compound; symmetry; case; method; remark; result; expt.
K2CuAgHf2Se6; Amm2, #38; -; PBEsol; -; "strong-absorption onset (α = 10 μm⁻¹) 1.862 eV; optical reflectance for 589 nm light 37.26 %; n at 589 nm 3.832; k (589 nm) 1.041; n at 193 nm 1.919; k (193 nm) 1.547"; -
Sr2SiGeH12; R-3m, #166; biaxially strained by +2.4% in the (0001) plane; HSE06; -; calculated band gap E_g 1.92 eV; -
C2H5N11O2; P-1, #2; at 3 GPa; PBEsol; -; calculated smallest valence-to-conduction band gap at the same k-point 1.763 eV; -
C3H9ClSi; P2_1/m, #11; biaxially strained by +3% in the (100) plane; rVV10; -; mean atomic volume 11.2 Å3/atom; unstrained C3H9ClSi (P21/m): volume 11.72 Å³/atom (157 K, diffraction)
PdPb; Cmcm, #63; -; PBEsol; -; "DOS near E_F (about ±0.2 eV) 0.509 states/eV per atom; average Fermi velocity 8.175 10⁵ m/s; Voigt–Reuss–Hill shear modulus 25.67 GPa; Young's modulus (Voigt–Reuss–Hill average) 70.89 GPa; elastic stiffness constant C11 116.2 GPa; elastic stiffness constant C12 91.12 GPa"; -
La2Ni2SnSiN2; P4mm, #99; -; WC; -; formation energy -1.04 eV atom⁻¹; -
AlB4N5; I-4m2, #119; biaxially strained by -1.5% in the (100) plane; PET-MAD-S 1.6+D3(BJ) (machine-learned potential); -; "energy difference ΔE with respect to the unstrained lattice 8.359 meV/atom; direction-averaged in-plane stress σ_ip (positive for tension) -13.78 GPa"; -
Zr2ScFe2Cu; I4mm, #107; -; GAM; -; DOS near E_F (about ±0.4 eV) 0.807 states/eV per atom; -
Mo3Ru3Co2; Pmm2, #25; -; MACE-MPA-0 (machine-learned potential); -; bulk modulus K 257 GPa; -
CuSbN2; I-42d, #122; -; PBEsol; without LO-TO splitting; highest Γ-point phonon frequency 604 cm-1; -
Ca2Pt4AgSb3; P-4m2, #115; -; r2SCAN; doubtful; DOS near E_F (about ±0.2 eV) 0.380 states/eV per atom; -
Fe2Ni3Pd4; C2/m, #12; -; HISS; -; net spin moment 1.16 μB per atom; -